DFT results

Formula & Symmetry & System & Theory & Remark & ω_max(Γ) [cm⁻¹] & experimental value \\
\hline
lithium platinum chloride (Li2PtCl6) & Fm-3m & - & PBEsol & without LO-TO splitting & 366 & - \\
GaBPSb & P3m1 & - & PBEsol & without LO-TO splitting & 669 & - \\
ScTaO4 (scandium orthotantalate) & I-4m2 & - & PBEsol & without LO-TO splitting & 676 & - \\
AlB2-type TaB2 & P6/mmm & +1.8% shear strain between [1-100] and [0001] & PBEsol & without LO-TO splitting & 813 & - \\
Ni-Cu-Al compound NiCuAl3 & P3m1 & - & PET-OMat-S (machine-learned potential) & without LO-TO splitting & 372 & - \\
CrB-type CaSi & Cmcm & - & PBEsol & without LO-TO splitting & 382 & CaSi (Cmcm): highest zone-centre phonon 355.9 cm⁻¹ (film, micro-Raman at room temperature) \\
zirconium tungsten carbide (ZrWC) & P3m1 & - & PET-OMat-S (machine-learned potential) & without LO-TO splitting & 610 & - \\
A15 V3Co & - & on the lattice of V3Ir & MACE-MPA-0 (machine-learned potential) & without LO-TO splitting & 123 & - \\
ordered InP0.5As0.5 & R-3m & - & r2SCAN & without LO-TO splitting & 218 & - \\
mercury zinc sulfide (HgZn2S3) & P3m1 & - & AM05 & without LO-TO splitting & 331 & - \\
beryllium zinc sulfide (BeZnS2) & P3m1 & - & PBE & without LO-TO splitting & 551 & - \\
ZrRuNiSi2 & I-4m2 & - & PBEsol & without LO-TO splitting & 522 & - \\
Ni-Cu-Hg compound NiCu2Hg & P4/mmm & - & PET-OMAD-S (machine-learned potential) & without LO-TO splitting & 222 & - \\
AgCuAl3 & P3m1 & - & r2SCAN & without LO-TO splitting & 340 & - \\
rock-salt SrSe & Fm-3m & - & PBEsol & without LO-TO splitting & 137 & zone-centre TO phonon 141 cm⁻¹ \\
rock salt titanium(III) nitride & - & - & GFN1-xTB (tight binding) & without LO-TO splitting & 286 & - \\
InScN2 & P-4m2 & - & revPBE & without LO-TO splitting & 559 & - \\
hcp Re & P63/mmc & -1.5% biaxial strain in the (10-10) plane & EAM (force field) & without LO-TO splitting & 257 & - \\
AlB2-type scandium diboride & - & at 3 GPa & PET-MAD-S 1.6 (machine-learned potential) & without LO-TO splitting & 724 & - \\
SiRuGe & P4/nmm & - & PET-MAD-S 1.6 (machine-learned potential) & without LO-TO splitting & 417 & - \\
Pb2MgS3 & P-3m1 & - & LDA & without LO-TO splitting & 283 & - \\
Si2P2O & Cmc2_1 & - & PET-OMAD-S (machine-learned potential) & without LO-TO splitting & 880 & - \\
4H-ZnS & P63mc & started as P63mc & PET-OMAD-S (machine-learned potential) & without LO-TO splitting & 336 & ZnS (F-43m): highest zone-centre phonon 278 cm⁻¹ (at 16 K, by Raman scattering) \\
ZnAl2Se4 (zinc aluminum selenide) & I-4 & - & PET-OMAD-S (machine-learned potential) & without LO-TO splitting & 374 & - \\
strontium magnesium arsenide (SrMg2As2) & P-3m1 & - & PBEsol & without LO-TO splitting & 266 & - \\
BaAlSiH & P3m1 & - & PBEsol & without LO-TO splitting & 1235 & - \\
AlB2-type hafnium diboride & - & - & PET-OMAD-S (machine-learned potential) & without LO-TO splitting & 764 & - \\
Zn2HgSeTe2 & I-4m2 & - & Stillinger-Weber (force field) & without LO-TO splitting & 304 & - \\
NaCl-type potassium bromide & - & - & PBEsol & without LO-TO splitting & 113 & KBr (Fm-3m): highest zone-centre phonon 115 cm⁻¹ (film, far-infrared transmission) \\
ordered In0.5Al0.5N & R3m & -1.6% biaxial strain in the (0001) plane & PBEsol & without LO-TO splitting & 731 & - \\
vanadium tungsten carbide (VWC) & I-4m2 & - & PET-MAD-S 1.6 (machine-learned potential) & without LO-TO splitting & 799 & - \\
CuAu-ordered In0.5Ga0.5Sb & - & - & PBEsol & without LO-TO splitting & 201 & - \\